Computed values

formula	space group	case	method	remark	result	observed
W3Ta2TiAl2	Pm, no. 6	-	PET-OMat-S (machine-learned potential)	without LO-TO splitting	highest optical phonon frequency at Γ 341 cm^-1	-
Cd5HgS3Te3	Cm, no. 8	-	DFT-HSE06	-	volume per atom 30.2 Å^3/atom	-
Zn3S2Se	P6_3mc, no. 186	external pressure of 2 GPa	SCAN	-	median photon energy of the optical transitions 6.616 eV	-
calcite-type iron borate	-	-	PBEsol+U	-	net spin moment 0.00 μB/atom	-
C6HF5O	Cc	-3% uniaxial strain along [100], other dimensions held	rVV10	-	E_strain 1.132 meV/atom; uniaxial tensile stress (negative in compression) -1.174 GPa	-
SrEu4Ag5	P4/mmm	-	PET-OMat-S (machine-learned potential)	-	volume per atom 28.7 Å^3/atom	-
LuCuP2	P4/nmm, no. 129	-	DFT-PBEsol	-	DOS near E_F (about ±0.2 eV) 0.228 states/eV per atom	-
Ag2BiSbSe4	Cmme	-	OFR2	-	calculated band gap 0.00 eV	-
NbMo5N3	P3m1, no. 156	-	PET-OMAD-S (machine-learned potential)	-	formation energy from the elements -0.53 eV/atom	-
mitrofanovite Pt3Te4	-	external pressure of 0.5 GPa	SOGGA	-	volume per atom 22.5 Å^3/atom	Pt3Te4 (R-3m) at ambient pressure: volume = 23.21 Å³/atom (diffraction)
molybdenum trioxide	Cmcm, no. 63	uniaxially strained by +0.5% along [010]	BEEF-vdW	doubtful: it relaxed to a cell whose proportions differ from the given one's by over 8%	volume per atom 14.2 Å^3/atom	unstrained MoO3 (Pnma): volume = 12.69 Å³/atom (diffraction)
Ag2C3S3	P-1, no. 2	-	DFT-PBEsol	-	DOS near E_F (about ±0.4 eV) 0.194 states/eV per atom	-
AsSe	P21/c	+2% uniaxial strain along [010]	r2SCAN+D3(BJ)	-	distance from As to its farthest first-shell neighbor 2.589 Å	-
Ti2N2S	P-3m1, no. 164	-	DFT-HSE06	doubtful	calculated band gap 0.30 eV	-
La2Pt3Ag3	Amm2, no. 38	-	DFT (LDA)	-	formation energy from the elements -0.52 eV/atom	-
ordered MgS0.25Se0.5Te0.25	Aem2, no. 39	-	DFT-HSE06	-	calculated band gap 2.70 eV	-